DFT results

hybrid DFT (HSE06) gives monoclinic Al2BiSbTe4 (P2/m) (under 1 GPa) a density of states within about 0.2 eV of the Fermi level of 0.367 states/eV per atom. hybrid DFT (HSE06) predicts that orthorhombic SnPb3SSe2Te (Pmm2) (remark: doubtful: the gap is so narrow that the bands may be inverted) has a hole mass (harmonic mean over directions) of 0.075 m_e. DFT (PBEsol) predicts that orthorhombic BeCdO2 (Pmc21) has a volume of 10.6 Å³/atom. DFT (r2SCAN) predicts that Pt5Ag (P4/mmm) has a lowest optical phonon at the zone centre (negative if imaginary) of 43.25 cm⁻¹. r2SCANh gives triclinic ordered Ag2SnSe0.5S1.5Te (P1) an energy of mixing from Ag2SnSe2Te and Ag2SnS2Te in the Cmc21 structure of -0.014 meV/atom. DFT (r2SCAN) predicts that tetragonal Pd5ZnSe (P4/mmm) has a volume of 15.6 Å³/atom. hybrid DFT (HSE06) gives monoclinic ordered Zn0.5Hg0.5Te0.5Se0.5 (Cm) a calculated band gap of 0.66 eV. DFT (PBEsol) predicts that V2NbSb (Ama2) (remark: without LO-TO splitting) has a highest zone-center phonon frequency of 276 cm-1. SevenNet-l3i5 (machine-learned potential) gives tetragonal NiAu4Li (P4/mmm) a formation energy of -0.11 eV/atom. DFT (r2SCAN) gives B-V2O5 (+1.5% biaxial strain parallel to (010)) (remark: without LO-TO splitting) a highest zone-center phonon frequency of 962 cm-1. Experiment gives unstrained V2O5 (Pmmn) a highest zone-centre phonon of 992 cm⁻¹ (Raman spectroscopy). DFT (r2SCAN) gives CaAuSb (P63mc) (-1.2% uniaxial strain along [1-100]) (remark: without LO-TO splitting) a highest zone-center phonon frequency of 211 cm-1. SevenNet-l3i5 (machine-learned potential) predicts that triclinic AgCaAlTe3 (P1) (remark: doubtful) has a formation energy of -0.73 eV/atom.